DFT results

Task: estimate the PET-OMAD-S (machine-learned potential) result for In4GaSb5 (Imm2).
Answer: Debye temperature Θ_D from the average sound velocity 196.0 K

Task: estimate the HSE06@PBE result for trigonal Ga₃AlP₄ (P3m1).
Answer: theoretical lowest direct bandgap 2.306 eV

Q: What does r2SCAN give for monoclinic W₃MoO₁₂ (Cm) (at 5 GPa)?
A: The lattice parameter along the a axis is 10.64 angstrom, the lattice constant b is 10.65 angstrom, the cell length c is 3.857 angstrom and the theoretical density is 6.383 g/cm³.

Task: estimate the MEAM (force field) result for orthorhombic MnCoNi₂ (Pmmm) (+1.5% biaxial strain in the (010) plane).
Answer: average volume per atom 11.5 Å³ per atom

Task: estimate the HSE06@PBE result for trigonal Se (P3₁21).
Answer: theoretical lowest direct bandgap 1.895 eV
Measurements on it find a smallest direct gap of 1.95 eV (at an unstated temperature).

Task: estimate the CHGNet 0.3.0 (machine-learned potential) result for PbSb2O6-type SrSb2O6 (P-31m) (+1.5% biaxial strain in the (0001) plane).
Answer: energy relative to the unstrained structure 4.083 meV per atom and mean in-plane stress σ_∥ (positive = tensile) 2.804 GPa

Q: What does PBEsol give for a free-standing 2D crystal of ZrS₂ (+2.4% uniaxial strain in its plane, at right angles to a shortest lattice vector)?
A: The electron affinity χ is 5.31 eV.

Q: What does HSE06@PBE give for tetragonal GaN₅O₁₄ (I-4)?
A: The theoretical lowest direct bandgap is 3.952 eV.

Task: estimate the HSE06@PBE result for LiCdPO4 (Pnma) (-2.25% uniaxial strain along [100]).
Answer: theoretical band gap 5.18 eV

Q: What does PBE give for GaAl (P-3m1) (+2.4% biaxial strain in the (0001) plane) (remark: doubtful)?
A: The energy relative to the unstrained structure is 7.190 meV per atom.

Q: What does PBE give for B32 NaTl (+2% biaxial strain in the (110) plane)?
A: The theoretical density is 6.478 g/cm³, the mean nearest-neighbour (NN) spacing is 3.318 angstrom, the distance from thallium to the closest atom in its first coordination shell is 3.314 angstrom, the first-shell Tl bond distance (max.) is 3.403 angstrom and the (110) out-of-plane strain is -1.344 %.

Task: estimate the PBE+D3(BJ) result for hexagonal CuZnS₂ (P-6m2).
Answer: enthalpy of formation -0.31 eV atom⁻¹

Q: What does r2SCAN give for tetragonal RbLiMgF₄ (P4/mmm) (at 8 GPa)?
A: The harmonic average of the effective mass of holes over crystal directions is 2.427 mₑ.

Q: What does PBE give for cubic Pd (Fm-3m)?
A: The electronic density of states near the Fermi level (within about 0.2 eV) is 2.114 states/eV per atom and the mean carrier speed at the Fermi energy is 2.982 10⁵ m/s.

Task: estimate the LDA result for La2Ag2Ti3O10 (I4/mmm) (at 7.5 GPa).
Answer: lattice parameter along the a axis 3.758 angstrom, cell length c 27.18 angstrom, theoretical density 6.895 g/cm³, mean nearest-neighbour (NN) spacing 1.957 angstrom, distance from oxygen to the closest atom in its first coordination shell 1.722 angstrom and first-shell O bond distance (max.) 1.934 angstrom
In experiments on La2Ag2Ti3O10 (I4/mmm) at ambient pressure, a = 3.825, c = 28.884 Å (diffraction).

Task: estimate the r2SCAN+D3(BJ) result for monoclinic SnPtS₄ (P2/m).
Answer: enthalpy of formation -0.56 eV atom⁻¹

Task: estimate the PET-MAD-S 1.6 (machine-learned potential) result for tetragonal GeBiSbS₄ (I-4m2).
Answer: average volume per atom 23.9 Å³ per atom

Q: What does PBEsol give for phenacite-type Ge₃N₄ (-1.2% biaxial strain in the (0001) plane)?
A: The energy relative to the unstrained structure is 4.565 meV per atom and the mean in-plane stress σ_∥ (positive = tensile) is -4.978 GPa.

Task: estimate the PBEsol result for In3PAs2 (Pmm2) (-1% biaxial strain in the (001) plane).
Answer: average volume per atom 27.0 Å³ per atom

Task: estimate the PBE result for tetragonal KScF₄ (I-4m2).
Answer: average volume per atom 17.6 Å³ per atom
Experimentally, KScF4 (C2/m) has a volume of 16.71 Å³/atom (293 K, diffraction).

Q: What does PBE+SOC give for CuCaAlAs2 (Pmmm)?
A: The electronic density of states near the Fermi level (within about 0.2 eV) is 0.354 states/eV per atom.

Q: What does PBE give for cubic Cs₂SiF₆ (Fm-3m)?
A: The bulk modulus B is 16 GPa.

Task: estimate the r2SCAN+D3(BJ) result for cubic CuSe (Fm-3m).
Answer: enthalpy of formation -0.12 eV atom⁻¹
When CuSe (P63/mmc) is measured, the formation enthalpy is -39.5 kJ/mol (powder, 298.15 K, calorimetry).

Task: estimate the PBE result for Ga8PAs7 (Cm) (+3.6% shear strain between [001] and [010]).
Answer: mean nearest-neighbour (NN) spacing 2.451 angstrom, distance from arsenic to the closest atom in its first coordination shell 2.463 angstrom and first-shell As bond distance (max.) 2.506 angstrom

Task: estimate the PBE result for tetragonal GeSi₉ (I-4m2).
Answer: enthalpy of formation 0.01 eV atom⁻¹

Q: What does PET-OMat-S (machine-learned potential) give for orthorhombic TiNb (Cmmm)?
A: The average volume per atom is 17.7 Å³ per atom.

Q: What does HSE06@PBE give for tetragonal CdHgS₂ (P-4m2)?
A: The theoretical band gap is 1.19 eV.

Q: What does PBE give for a free-standing 2D crystal of Hf₃ZrSe₈ (+6% uniaxial strain along a shortest lattice vector, other dimensions held)?
A: The theoretical lowest direct bandgap is 0.725 eV.

Q: What does PBEsol give for tetragonal WMoO₆ (P4mm)?
A: The enthalpy of formation is -2.07 eV atom⁻¹.

Q: What does PBEsol give for B20-type RhGe?
A: The theoretical density is 10.13 g/cm³, the mean nearest-neighbour (NN) spacing is 2.446 angstrom, the lattice parameter along the a axis is 4.864 angstrom and the average distance from the Rh site to its 13 nearest neighbors is 2.783 angstrom.
Experiment gives it a = 4.859 Å (295 K, powder X-ray diffraction). Experiment gives RhGe (orthorhombic, Pnma) a density of 9.7 g/cm³.

Q: What does r2SCAN give for monoclinic WMoN₂ (Cc) (-3% biaxial strain in the (001) plane)?
A: The first-shell N bond distance (max.) is 2.229 angstrom and the (001) out-of-plane strain is 2.193 %.

Q: What does PBEsol give for a free-standing 2D crystal of ReW₃Se₆Te₂?
A: The mean nearest-neighbour (NN) spacing is 2.541 angstrom, the vertical distance between the top and bottom atoms is 3.648 angstrom, the lattice parameter along the a axis is 6.575 angstrom, the lattice constant b is 11.53 angstrom and the average distance from the Re site to its 6 nearest neighbors is 2.585 angstrom.